DFT results

At the r2SCAN+D3(BJ) level, Ba2LaNbO6 (C2/m) (under uniaxial strain of +1% in the [010] direction) shows a cell volume per atom of 16.1 Å³ per atom. Experiment gives unstrained Ba2LaNbO6 (C2/m) a volume of 16.10 Å³/atom (diffraction).
At the r2SCAN level, AcZn2VN4 (I-42m) (+2% uniaxial strain along [001], other dimensions held) shows an energy difference ΔE with respect to the unstrained lattice of 2.286 meV per atom and an applied uniaxial stress (σ > 0 for tension) of 2.688 GPa.
According to r2SCAN, 1T-SnSe2 (P-3m1) (remark: doubtful: it includes the strain energy of another functional's geometry) has a formation enthalpy of -0.42 eV per atom. In the lab, it shows a formation enthalpy of -0.4308 eV/atom (298 K).
According to HSE06, PdAgZnIn (F-43m) has a density of states within about 0.2 eV of the Fermi energy of 0.241 states/eV per atom, an average Fermi velocity of 14.52 10⁵ m/s, an isotropic shear modulus μ (Hill approximation) of 25.03 GPa, an E_Hill of 69.84 GPa, an elastic tensor component C11 of 121.8 GPa and an elastic tensor component C12 of 105.1 GPa.
At the PET-MAD-S 1.6 (machine-learned potential) level, ordered Si0.5Ge0.125Sn0.375 (Cmm2) (biaxial ε∥ = +3%, (001) plane) shows a cell volume per atom of 26.4 Å³ per atom.
At the HSE06 level, CaAg2GaS4 (I-42m) shows a calculated energy gap of 0.00 eV.
At the PBEsol level, trigonal Cs3Bi2Br9 (biaxial ε∥ = +1.5%, (0001) plane) shows a calculated smallest valence-to-conduction band gap at the same k-point of 2.379 eV. In the lab, Cs3Bi2Br9 (P-3m1) shows a band gap of 2.54 eV (undoped).
According to r2SCAN+SOC, Mg2Cd5Te7 (R3m) has a calculated smallest valence-to-conduction band gap at the same k-point of 1.237 eV.
At the LDA (VWN) level, MgIrGa (I4mm) shows a density of states within about 0.2 eV of the Fermi energy of 0.404 states/eV per atom and an average Fermi velocity of 3.427 10⁵ m/s.
According to r2SCAN, ScPtCu (Cmcm) has a cell volume per atom of 16.4 Å³ per atom.
According to r2SCAN, HfZrGeN (P-6m2) has an electron-phonon resistivity at 300 K of 23.3 micro-ohm cm.
At the HSE06+D3(BJ) level, PtAsO2F6 (Cmmm) shows a cell volume per atom of 13.7 Å³ per atom.
According to SOGGA, In3AlAs3Sb (Pm) has a softest optical mode frequency at q = 0 (negative if unstable) of 29.01 1/cm.
According to r2SCAN, Mg3BN3 (P63/mmc) ((0001)-plane biaxial strain: -3%, cell clamped out of plane) has an energy difference ΔE with respect to the unstrained lattice of 20.35 meV per atom and an average in-plane stress (tensile positive) of -9.199 GPa.
At the r2SCAN level, Ti2S (P-3m1) (remark: doubtful) shows an average Fermi velocity of 2.275 10⁵ m/s, an intraband plasma frequency ωp (isotropic average) of 2.150 eV, an ab-plane unscreened plasma frequency of 1.731 eV, a ρ × λ (directional average) of 36.08 10⁻¹⁶ Ω m² and a (ρλ)_ab of 50.61 10⁻¹⁶ Ω m².
At the PET-OMAD-S (machine-learned potential) level, Ba2CuAu (P63/mmc) shows a Debye temperature ΘD from the average sound velocity of 184.7 K.
According to PBEsol, K3Sc2AlSb3H3 (R3) has an electron effective mass m* of 1.01 mₑ.
According to HISS, PtGe2 (Pnnm) (biaxial ε∥ = -2%, (001) plane) has a density of states within about 0.2 eV of the Fermi energy of 0.275 states/eV per atom, an energy difference ΔE with respect to the unstrained lattice of 15.14 meV per atom and an average in-plane stress (tensile positive) of -6.662 GPa.
At the LDA level, AuGaSe2 (P42/m) (remark: doubtful: it relaxed to a cell whose proportions differ from the given one's by over 8%) shows a formation enthalpy of -0.26 eV per atom.
At the r2SCAN level, wurtzite CdO (biaxial ε∥ = +4.5%, (10-10) plane) shows a softest optical mode frequency at q = 0 (negative if unstable) of 51.31 1/cm.
According to r2SCAN, Sn2Ge3Si3 (Cm) has a cell volume per atom of 24.5 Å³ per atom.
According to mBEEF, GeSb2S4 (R-3m) (biaxial ε∥ = -3%, (0001) plane) has a calculated smallest valence-to-conduction band gap at the same k-point of 0.761 eV.
At the r2SCAN level, In2Ga2AlP5 (I-4m2) shows a softest optical mode frequency at q = 0 (negative if unstable) of 61.12 1/cm.
According to r2SCAN, Y2O2Se (P-3m1) (+2.4% biaxial strain in the (0001) plane) has an energy difference ΔE with respect to the unstrained lattice of 12.87 meV per atom and an average in-plane stress (tensile positive) of 4.872 GPa.
According to r2SCAN+rVV10, LaPtGe2Si (I4mm) has a ρλ figure of merit for c-axis transport of 40.10 10⁻¹⁶ Ω m².
At the r2SCAN level, W2GaC (P63/mmc) (under an applied pressure of 1.5 GPa) shows a cell length a of 3.051 Å, a lattice parameter c of 13.06 Å, a density ρ of 14.18 g cm⁻³, a mean nearest-neighbor separation of 2.271 Å, a minimum first-shell distance around C of 2.116 Å and a maximum first-shell bond length around carbon of 2.116 Å.
According to PBEsol, Sr2CaSnTe3Se (Pm) has a calculated energy gap of 1.55 eV.
At the vdW-DF-C09 level, PtCoGeSi (Pmn21) shows a calculated energy gap of 0.00 eV.
At the HISS level, NiAgIn4 (P4/mmm) (under an applied pressure of 6 GPa) shows a softest optical mode frequency at q = 0 (negative if unstable) of 86.15 1/cm.
At the r2SCAN level, Ag2AlBTe4 (I-4) shows an ω_max(Γ) of the simulation cell of 483.8 1/cm.
At the PBEsol level, Tl3BiTe4 (I4/mmm) shows a formation enthalpy of -0.18 eV per atom.
At the HISS level, Ga4SSe3Te2 (R3m) shows a calculated energy gap of 0.00 eV.